At the DFT (r2SCAN) level, BaAg(CN)3 in P4/nmm, No. 129 shows a mean atomic volume of 19.0 A^3/atom.
At the r2SCAN+U+rVV10 level, Fe(OH)3·H2O in Cc shows a mean atomic volume of 7.4 A^3/atom.
According to DFT-PBE, LiLu4RhSi4 in P2_1/m, No. 11 has a mean atomic volume of 19.0 A^3/atom.
At the DFT-PBE level, Sc2MnGe2 in P4/mbm shows a mean atomic volume of 17.8 A^3/atom.
In the lab, CsGaCl4 (Pnma) shows a volume of 32.73 Å³/atom (diffraction). At the DFT-PBE level, CsGaCl4 in I41/a shows a mean atomic volume of 37.2 A^3/atom.
When VCl3 (R-3) is measured, the volume is 22.62 Å³/atom (diffraction). At the r2SCAN+rVV10 level, VCl3 in R-3 shows a mean atomic volume of 22.9 A^3/atom.
According to r2SCAN+rVV10, CsCuHfS3 in Cmcm, No. 63 has a mean atomic volume of 23.2 A^3/atom.
According to DFT (r2SCAN), Pt2RhSe6 in P-31m, No. 162 has a mean atomic volume of 20.8 A^3/atom.
According to r2SCAN+rVV10, Sr3La2I6Br6 in P6/m has a mean atomic volume of 60.8 A^3/atom.
According to DFT (r2SCAN), NbMn2Co4Al in P4/mmm has a mean atomic volume of 12.4 A^3/atom.
According to r2SCAN+rVV10, Cs2Hg3Te4 in Ibam, No. 72 has a mean atomic volume of 38.3 A^3/atom.
According to DFT-PBE, cryolite-type Na3GdCl6 has a mean atomic volume of 26.7 A^3/atom.
In the lab, NbSeBr3 (P2/c) shows a volume of 28.31 Å³/atom (293 K, diffraction). According to r2SCAN+rVV10, NbSeBr3 in P2/c, No. 13 has a mean atomic volume of 28.3 A^3/atom.
According to r2SCAN+rVV10, NiPdTe2 in P-3m1, No. 164 has a mean atomic volume of 19.8 A^3/atom.
According to DFT-PBE, H2SO4 in C2/c has a mean atomic volume of 14.0 A^3/atom.
According to r2SCAN+rVV10, KScSn2S6 in C2/m, No. 12 has a mean atomic volume of 27.3 A^3/atom.